C6H16ClIN2Zn (C2/c): calculated and measured properties

### Volume
| source | value | notes |
|---|---|---|
| rVV10 | 10.5 Å³/atom | calculated |
| r²SCAN+D3(BJ) | 10.55 Å³/atom | calculated |
| SevenNet-l3i5+D3(BJ) (machine-learned potential) | 10.14 Å³/atom | calculated |
| r²SCAN+D4 | 10.7 Å³/atom | calculated |
| expt. | 10.90 Å³/atom | 100 K, diffraction |